Task: estimate the DFT (PBEsol) result for the PtS₂(001) surface [Pnnm] (3.7 Å slab).
Answer: electron affinity 4.00 eV

Q: What does PBE+D3(BJ) give for Sb₂Se₂Te [R3̄m]?
A: The volume is 27.7 Å³ per atom.
In the lab, Sb2Se2Te (R3m) shows a volume of 28.79 Å³/atom (diffraction).

Task: estimate the DFT (PBEsol) result for Au substituting for Pd in PdSe2 [Pa-3] (1 in 8).
Answer: lattice constant a 6.185 Å, mean distance from the doped site to its 6 nearest neighbours 2.680 Å and change in volume per atom 1.682 %

Task: estimate the DFT (PBEsol) result for the TaC(110) surface [F4̄3m] (10.2 Å slab).
Answer: density of states within about 0.2 eV of the Fermi level 0.418 states/eV per atom

Task: estimate the DFT (PBEsol) result for Hf8Al3Ge [P422].
Answer: formation energy -0.38 eV per atom

Q: What does DFT (PBEsol) give for AlInO₃ [Cc]?
A: The electron effective mass is 0.38 electron masses.

Q: What does DFT (PBE) give for the neutral H interstitial in beta-Ge₃N₄ [P6₃/m] (28-atom supercell)?
A: The largest shift of a host atom is 0.286 Å.

Task: estimate the PET-OMAD-S (machine-learned potential) result for Au₃Ga₂Ba [P3̄m1].
Answer: formation energy -0.47 eV per atom

Task: estimate the DFT (PBE) result for the beta-GaN(110) surface (4.8 Å slab).
Answer: ionization energy 5.43 eV
Measurements on GaN (P63mc) find an ionisation energy of 7.5 eV (p-type; sum of electron affinity and band gap).

Task: estimate the DFT (PBE) result for a sheet of Ga4Te2SeS [Pm] (2 layers) (remark: doubtful).
Answer: ionization energy 5.28 eV

Task: estimate the DFT (r2SCAN) result for Na₂K₂H₄SeS₃ [Cm].
Answer: volume 21.1 Å³ per atom

Task: estimate the MACE-MPA-0 (machine-learned potential) result for ZnMgO₂ [R3m].
Answer: volume 12.3 Å³ per atom